Calculated properties

1. tetragonal YBi$_2$O$_4$Cl (space group P4/mmm, tetragonal): optB86b-vdW mean atomic volume 17 Å³/atom; vs observed: volume 16.46 Å³/atom (diffraction)
2. trigonal rubidium aluminium molybdate (space group P$\bar{3}$m1, trigonal): HSE06 mean atomic volume 17 Å³/atom